Calculated properties

With r²SCAN, we obtain for Ti3CSb (space group Cmcm) an atomic volume of 15 Å³ per atom.
With r²SCAN, we obtain for CoPt3O6 (space group Cmmm, #65) an atomic volume of 11 Å³ per atom.
Calculations on MoZn3 (space group Pm-3m) with r²SCAN yield an atomic volume of 14 Å³ per atom.
With HSE06, we obtain for Ce2Cu2Hg (space group Cmmm, #65) an atomic volume of 23 Å³ per atom.
Calculations on CaSnSe2 (space group P4/mmm, #123) with r²SCAN+rVV10 yield an atomic volume of 26 Å³ per atom.
Calculations on Na2PtH6 (space group Fm-3m) with r²SCAN yield an atomic volume of 11 Å³ per atom.
With r²SCAN, we obtain for Ta5Ga2C3 (space group R-3m, #166) an atomic volume of 14 Å³ per atom.
Calculations on LiTaO2 (space group P63/mmc) with r²SCAN yield an atomic volume of 9 Å³ per atom.
With r²SCAN, we obtain for CePd2Ge2 (space group I4/mmm, #139) an atomic volume of 19 Å³ per atom.
With r²SCAN+rVV10, we obtain for K2NaCl3 (space group P-3m1, #164) an atomic volume of 27 Å³ per atom.
With r²SCAN, we obtain for AlGeS (space group Cmcm, #63) an atomic volume of 30 Å³ per atom.
Calculations on PbBi6Te10 (space group R-3m) with r²SCAN+rVV10 yield an atomic volume of 35 Å³ per atom. As measured, it has a volume of 33.75 Å³/atom (diffraction).
With r²SCAN, we obtain for Hf2TaSi2 (space group P4/mbm, #127) an atomic volume of 17 Å³ per atom.
With r²SCAN, we obtain for Ti6ZnSn (space group P-6m2, #187) an atomic volume of 17 Å³ per atom.
With r²SCAN, we obtain for rutile (titanium dioxide) an atomic volume of 10 Å³ per atom. In experiments on it, the volume is 10.39 Å³/atom (diffraction).
With r²SCAN, we obtain for YLF (YLF) an atomic volume of 12 Å³ per atom. Measurements on it find a volume of 11.93 Å³/atom (diffraction).